Simulation summary

r2SCAN+U predicts that Pb$_{2}$ZrVO$_{6}$ (lead zirconium vanadium oxide) (space group I4mm, tetragonal) has a net magnetic moment μ of 0.00 Bohr magnetons per atom.

DFT (r2SCAN) predicts that Ti$_{5}$Al$_{3}$ intermetallic (space group I4/mmm, tetragonal) has a ρ of 4.07 g/cc, a formation energy with respect to competing phases of 14 meV per atom, an atomisation energy per atom of 4.63 eV atom⁻¹ and a density of states at the Fermi level of 1.01 per eV per atom.

r2SCAN+rVV10 predicts that AgCoF$_{5}$ (silver cobalt fluoride) (space group C2/c, monoclinic) has a ρ of 4.70 g/cc, a formation energy with respect to competing phases of 8 meV per atom and an atomisation energy per atom of 3.61 eV atom⁻¹.

DFT (r2SCAN) gives KTaS$_{3}$ (potassium tantalum sulfide) (space group P6$_{3}$mc, hexagonal) a ΔE$_{f}$ of -1.28 eV atom⁻¹.

r2SCAN+rVV10 gives Cs$_{2}$Mo$_{6}$Te$_{3}$S$_{3}$ (space group P$\bar{6}$2m, hexagonal) a net magnetic moment μ of 0.00 Bohr magnetons per atom.

r2SCAN+U predicts that Sr2AlWO6 (space group I4/mmm) has a ρ of 6.84 g/cc and a formation energy with respect to competing phases of 8 meV per atom.

DFT (r2SCAN) gives GdTa$_{2}$Ge (gadolinium tantalum germanide) (space group Cmcm, orthorhombic) a volume per atom of 20.6 Å^3/atom.

DFT (r2SCAN) predicts that SrAg2Si2 (space group I4/mmm) has a shear modulus G of 47 GPa and a Young's modulus of 116 GPa.

In experiments on SrB4O7 (Pmn21), the optical gap is 10.33 eV (orthorhombic Pmn21, optical absorption edge). hybrid DFT (HSE06) gives SrB4O7 (space group Pmn21) a computed band-gap energy of 9.22 eV.

DFT (PBE) predicts that LaSeBr (space group P$\bar{6}$2m, hexagonal) has a volume per atom of 27.6 Å^3/atom.

DFT (PBE) predicts that ReMnB (rhenium manganese boride) (space group Pnma, orthorhombic) has a shear modulus G of 165 GPa and a Young's modulus of 421 GPa.

DFT (r2SCAN) predicts that TlCrTe2 (space group P-3m1) has a volume per atom of 29.1 Å^3/atom.